Task: estimate the DFT (PBE) result for HfGeSiSe₆ (P2).
Answer: electron effective mass 0.49 electron masses

Task: estimate the AM05 result for HfAu (Pm3̄m).
Answer: formation energy -0.44 eV per atom

Q: What does DFT (r2SCAN) give for TiZrGe (Cmcm)?
A: The calculated band gap is 0.00 eV.

Q: What does LAK give for TiWN (Cm) (biaxial ε∥ = -1.5%, (001) plane)?
A: The density of states within about 0.2 eV of the Fermi level is 0.313 states/eV per atom.

Task: estimate the DFT (r2SCAN) result for L12 LaPb₃ (biaxial ε∥ = +2%, (001) plane).
Answer: calculated band gap 0.00 eV
In experiments on unstrained LaPb3 (Cu3Au type, Pm-3m), the band gap is 0 eV (a metal, no gap).

Task: estimate the DFT (r2SCAN) result for MoCo₂Al (P4/mmm) (at the lattice parameters of TiCo₂Al).
Answer: longitudinal speed of sound in a polycrystal 6.918 km/s, transverse speed of sound in a polycrystal 3.692 km/s and elastic Debye temperature 532.3 K

Q: What does DFT (PBE) give for Ni₃Au (Fm3̄m)?
A: The volume is 12.8 Å³ per atom.

Q: What does LAK give for AlB₆N₄Sb₃ (Cm) (remark: doubtful: it includes the strain energy of another functional's geometry)?
A: The formation energy is -0.23 eV per atom.

Q: What does GFN1-xTB (tight binding) give for bismuth monotelluride (BiTe) (Fm3̄m) (biaxial ε∥ = +1%, (110) plane)?
A: The volume is 30.7 Å³ per atom.
Measurements on unstrained BiTe (Fm-3m) find a volume of 33.85 Å³/atom (diffraction).

Task: estimate the DFT (LDA) result for magnesium monoxide (MgO) (F4̄3m) (at the lattice parameters of ZnO).
Answer: calculated smallest direct gap 3.787 eV
When unstrained MgO (rock-salt, Fm-3m) is measured, the band gap is 7.8 eV (approximate).

Q: What does PET-OMat-S (machine-learned potential) give for ordered BeSe₀.₇₅S₀.₂₅ (P4̄3m)?
A: The volume is 16.6 Å³ per atom.

Q: What does LDA+SOC give for an atomically thin sheet of Mo₂ReS₃Se₃ (+0.75% in-plane biaxial strain) (remark: doubtful: the average over energy may be far from the value at the Fermi level itself, and can even change the other way)?
A: The density of states within about 0.2 eV of the Fermi level is 0.491 states/eV per atom.

Task: estimate the PET-OMat-S (machine-learned potential) result for Ti₄AlGeC₂ (P6̄m2).
Answer: formation energy -0.79 eV per atom

Q: What does PET-OMAD-S (machine-learned potential) give for NbMo₂ (I4/mmm)?
A: The volume is 16.0 Å³ per atom.

Task: estimate the HSE06@PBE result for tellurium(IV) oxide (TeO₂) (P2₁2₁2₁).
Answer: calculated band gap 4.09 eV
Experiment gives TeO2 (amorphous) an optical gap of 3.37 eV.

Q: What does MEAM (force field) give for palladium (Pd) (ε_biax = -3% in the (110) plane, all other strains zero)?
A: The energy relative to the unstrained cell is 40.39 meV/atom and the mean in-plane stress, positive in tension is -16.08 GPa.

Task: estimate the DFT (PBEsol) result for Na3Cl2Br (P-6m2) (+1.5% biaxial strain in the (0001) plane).
Answer: strain normal to the (0001) plane -0.610 %

Task: estimate the DFT (PBE) result for Cu₂AuAl (Fm3̄m) (at 2.5 GPa) (remark: without LO-TO splitting).
Answer: highest zone-center phonon 232 cm⁻¹

Q: What does MACE-MPA-0 (machine-learned potential) give for Mg3FeF8 (Cmmm)?
A: The shear modulus (Hill average) is 44.33 GPa and the Young's modulus (Hill average) is 113.6 GPa.

Task: estimate the DFT (r2SCAN) result for W₃Ta₃PtAg (Pmmm) (biaxial ε∥ = -2.25%, (001) plane).
Answer: density of states within about 0.2 eV of the Fermi level 0.765 states/eV per atom and mean in-plane stress, positive in tension -9.228 GPa

Task: estimate the DFT (PBEsol) result for cubic barium zirconium oxide.
Answer: elastic Debye temperature 533.8 K
In experiments on it, the Debye temperature is 544 K (from elastic constants, ultrasonic pulse echo).

Task: estimate the MACE-MPA-0 (machine-learned potential) result for Ge₂Si₃C₃Sn₂ (R3m).
Answer: elastic constant C44 32.07 GPa

Q: What does DFT (LDA) give for TiW₃ (P2/m) (-1.5% axial strain in the [001] direction)?
A: The lattice constant a is 2.742 Å, the lattice constant b is 4.416 Å, the lattice constant c is 5.076 Å, the density is 16.45 g/cm³, the mean distance to the nearest neighbour is 2.649 Å and the shortest distance from Ti to its first shell of neighbours is 2.662 Å.

Q: What does DFT (PBE) give for CSiO₄ (P3̄m1)?
A: The calculated smallest direct gap is 1.967 eV.

Task: estimate the DFT (PBE) result for an atomically thin sheet of ordered Sb₂Se₁.₅Te₁.₅.
Answer: formation energy -0.20 eV per atom

Q: What does PET-OMAD-S (machine-learned potential) give for Hg3S2Se (P3m1) (at 6 GPa) (remark: without LO-TO splitting)?
A: The highest zone-center phonon is 307 cm⁻¹.

Task: estimate the GLLB-SC result for mercury difluoride (HgF₂) (Fm3̄m) (at 2.5 GPa).
Answer: calculated smallest direct gap 3.056 eV

Q: What does DFT (PBE) give for HfGeSi2O8 (P3m1) (at 3 GPa)?
A: The electron effective mass is 0.64 electron masses.

Q: What does MACE-MPA-0 (machine-learned potential) give for LuInGaAlO₆ (Cm)?
A: The formation energy is -2.57 eV per atom.

Task: estimate the r2SCAN+SOC result for YInF6 (P4/mmm) (+1.5% biaxial strain in the (110) plane).
Answer: electron effective mass 0.59 electron masses

Q: What does DFT (PBEsol) give for MnFePtNi (Cmmm)?
A: The lattice constant b is 10.40 Å, the lattice constant c is 2.657 Å, the density is 12.18 g/cm³ and the mean distance to the nearest neighbour is 2.528 Å.

Q: What does DFT (r2SCAN) give for TaNbCN (P4/mmm)?
A: The formation energy is -0.89 eV per atom.